Calculated properties

With DFT-r2SCAN, we obtain for Rb2NiCl5 (space group I4mm) a c33 of 20.53 GPa, a c44 of 8.81 GPa, a maximum spin magnetic moment on a single atom of 0.853 μ_B, a Poisson's ratio (Voigt–Reuss–Hill average) of 0.287, a longitudinal wave speed cL in a polycrystal of 2.885 km/s and a transverse acoustic velocity vT in polycrystalline form of 1.578 km/s. Calculations on NaSeO4 (space group P-1, triclinic) with PBEsol+D3 (remark: doubtful: it includes the strain energy of another functional's geometry) yield a ΔEf of -0.72 eV atom⁻¹. With DFT-HSE06, we obtain for Zn2Cd2TeS3 (space group Cm, monoclinic) a ρ of 4.852 g/cm³, a mean nearest-neighbour distance of 2.430 Å, an a-axis lattice constant of 13.66 Å, a cell length b of 4.129 Å, a unit-cell parameter c of 7.140 Å and an angle β between the conventional lattice vectors a and c of 100.2 degrees. Calculations on HgCl2 (space group Cmc21) with r²SCAN+D3(BJ) yield a calculated energy gap of 3.15 eV. When HgCl2 (Pnma) is measured, the band gap is 4.4 eV. With DFT-HSE06, we obtain for Al4ZnY (space group F-43m, cubic) (on the lattice of YMgAl4) an electronic DOS in a window of about ±0.2 eV centered on the Fermi energy of 0.637 states/eV per atom. Calculations on GeTiO3 (space group P4mm) (on the lattice of GeZrO3) with LAK yield a strong optical absorption onset E_onset at 10 μm⁻¹ of 3.203 eV, a reflectance at 589 nm of 18.02 %, a real refractive index (589 nm) of 2.475, a k at 589 nm of 0.000, a real refractive index (193 nm) of 2.646 and a k at 193 nm of 1.703. With DFT-PBEsol, we obtain for Pb5Mg3S8 (space group R3m, rhombohedral) (on the lattice of Mg3Cd5S8) a harmonic mean of the directional hole effective masses of 0.625 m₀. With DFT-HSE06, we obtain for TiLiK2Cl6 (space group P-3m1, trigonal) a calculated energy gap of 2.54 eV. Calculations on PtMn3 (space group Pm-3n, cubic) (spins parallel) with DFT-PBEsol yield an a-axis lattice constant of 4.547 Å, a ρ of 12.71 g/cm³ and a mean nearest-neighbour distance of 2.341 Å. Calculations on Co4Pd4Si3Ge (space group I4mm, tetragonal) (on the lattice of Pd4Pt4Si3Ge) with optB88-vdW yield an electronic DOS in a window of about ±0.4 eV centered on the Fermi energy of 1.090 states/eV per atom and a maximum spin magnetic moment on a single atom of 0.000 μ_B. Calculations on NbS2 (space group P63/mmc) with mBEEF yield an electronic DOS in a window of about ±0.4 eV centered on the Fermi energy of 0.577 states/eV per atom. Calculations on BiCu2NdO2Se2 (space group P4mm, tetragonal) with DFT-HSE06 yield a maximum spin magnetic moment on a single atom of 2.885 μ_B. With DFT-r2SCAN, we obtain for Al4ScN5 (space group Imm2, orthorhombic) a ρ of 3.318 g/cm³, a mean nearest-neighbour distance of 1.908 Å, an a-axis lattice constant of 3.151 Å, a cell length b of 15.96 Å, a unit-cell parameter c of 4.437 Å and a mean bond length between the Sc site and its 4 nearest neighbours of 2.077 Å. With DFT-PBEsol, we obtain for AlFe5 (space group C2/m, monoclinic) (no spin) a calculated energy gap of 0.00 eV. Calculations on Ga2In3BAs6 (space group P3m1, trigonal) with r²SCAN0 (remark: doubtful: the run may have ended in a false, metastable or unconverged electronic or spin state) yield a calculated lowest direct bandgap of 0.565 eV. With r²SCAN+D3(BJ), we obtain for NbVO5 (space group P4/nmm, tetragonal) (+1.5% uniaxial strain along [100], other dimensions held) (remark: doubtful) a conduction-band effective mass of 1.53 m₀. Calculations on Fe3MnB4 (space group Pmm2, orthorhombic) with DFT (LDA) yield a net magnetization of 0.53 μ_B/atom. With LAK, we obtain for NiSi (space group Pmmm, orthorhombic) a calculated energy gap of 0.00 eV. In the lab, NiSi (Pnma) shows a band gap of 0 eV (metallic, no gap). With MACE-MPA-0 (machine-learned potential), we obtain for SnPt6Ta (space group P4/mmm, tetragonal) a mean atomic volume of 16.3 A^3/atom. With DFT-HSE06, we obtain for Ga4CuIr3La2 (space group P-4m2, tetragonal) (+2% biaxial strain in the (110) plane, other dimensions held) a calculated energy gap of 0.00 eV. With DFT-r2SCAN, we obtain for RuLaLiCsO6 (space group F-43m, cubic) a mean atomic volume of 15.6 A^3/atom. Calculations on CoMo (space group R-3m, rhombohedral) with DFT-PBEsol (remark: not the ground state) yield an electronic DOS in a window of about ±0.2 eV centered on the Fermi energy of 1.194 states/eV per atom, a mean carrier speed at the Fermi energy of 4.327 10⁵ m/s, a spin polarisation near the Fermi level of -1.24 % and a maximum spin magnetic moment on a single atom of 0.325 μ_B. Calculations on H6VO3F3 (space group R3m, rhombohedral) with v2-sregTM yield a net magnetization of 0.15 μ_B/atom. With DFT-r2SCAN, we obtain for AlAgMgTe3 (space group Cm, monoclinic) a mean atomic volume of 31.8 A^3/atom. Calculations on MgBaF4 (space group Cmcm, orthorhombic) with DFT (LDA) yield a calculated lowest direct bandgap of 6.817 eV. When MgBaF4 (Cmc21) is measured, the optical gap is 9.5 eV (absorption onset from transmission and excitation spectra). With vdW-DF3-opt1, we obtain for PtCu6Ge (space group P-6m2) an electronic DOS in a window of about ±0.2 eV centered on the Fermi energy of 0.292 states/eV per atom. With DFT-r2SCAN, we obtain for GeMg3O4 (space group R-3m) a mean atomic volume of 10.2 A^3/atom. Calculations on IrCo5 (space group P4/mmm, tetragonal) with DFT (LDA) yield a net magnetization of 1.16 μ_B/atom. With DFT-PBEsol, we obtain for TlRhNbLi (space group F-43m, cubic) a calculated energy gap of 0.75 eV. Calculations on Ir2RuWO8 (space group Cmm2, orthorhombic) (+3% uniaxial strain along [100]) with SCAN yield an electronic DOS in a window of about ±0.4 eV centered on the Fermi energy of 0.438 states/eV per atom. Calculations on Ni2RhCr (space group I-4m2, tetragonal) with SOGGA11 yield an electronic DOS in a window of about ±0.4 eV centered on the Fermi energy of 1.313 states/eV per atom and a maximum spin magnetic moment on a single atom of 0.965 μ_B. Calculations on GaZnAgS3 (space group Cm, monoclinic) (+1% biaxial strain in the (001) plane) with DFT-HSE06 (remark: doubtful) yield a harmonic mean of the directional hole effective masses of 1.133 m₀.